First-principles data

With HSE06, corrected for spin-orbit coupling, we obtain for Ba2CuTeO6 (space group #12) a calculated E$_{gap}$ of 3.5 eV. Calculations on orthorhombic LaScO$_3$ (space group Pnma) with DFT-r2SCAN yield an average volume per atom of 13 Å3/atom. In experiments on it, the volume is 13.31 Å³/atom (diffraction).